Computed values

## tetragonal BaNi2As2 (I4/mmm), -2% uniaxial strain along [001]
PBE results
atomic volume: 20 Å³ per atom

## ordered Sc₀.₅Ga₀.₅N (P3m1), under +1.8% shear between [112̄0] and [0001]
PBE results
calculated electronic band gap: 2.5 eV

## Sr₃HfTi₂O₉ (P4/mmm), ε_biax = -0.8% in the (110) plane
MACE-MPA-0+D3(BJ) (machine-learned potential) results
strain energy: 1.839 meV/atom
mean in-plane stress σ_∥ (positive = tensile): -2.935 GPa

## yttrium(III) oxide (R3̄c), ε_biax = -0.8% in the (112̄0) plane
WC results
calculated electronic band gap: 4.3 eV
measured: unstrained Y2O3 (Ia-3): band gap = 5.6 eV (approximate value)

## Pb3Ti2SnO9 (Pm)
HSE06 results
calculated minimum vertical band gap: 3.482 eV

## Na3YCl6 (R-3)
PBEsol results
ΔE (vs. P21/c phase): 3.35 meV/atom

## TlAuNBi (R3m), at 3 GPa
r2SCAN results
DOS at the Fermi level: 0.610 states/eV per atom
⟨v_F⟩: 7.256 10⁵ m/s

## wurtzite aluminium arsenide, ε_biax = +2.4% in the (101̄0) plane
PET-OMat-S (machine-learned potential) results
atomic volume: 24 Å³ per atom
measured: unstrained AlAs (F-43m): volume = 22.67 Å³/atom (diffraction)

## VWCN (R3m)
r2SCAN+rVV10 results
remark: doubtful: it includes the strain energy of another functional's geometry
formation enthalpy: -0.5 eV/atom

## HfSTe (P6₃mc)
PBE results
remark: doubtful
N(E) within ~0.2 eV of E_F: 0.276 states/eV per atom

## NiAs-type nickel bismuthide
PBEsol results
N(E) within ~0.2 eV of E_F: 0.630 states/eV per atom
⟨v_F⟩: 6.094 10⁵ m/s

## Si₂GeO₆ (C2), under biaxial strain of +1.6% in the (010) plane, other dimensions fixed
PBE results
average nearest-neighbor distance: 1.646 Å
minimum first-shell coordination distance d_min of O: 1.628 Å
maximum first-shell bond length around oxygen: 1.758 Å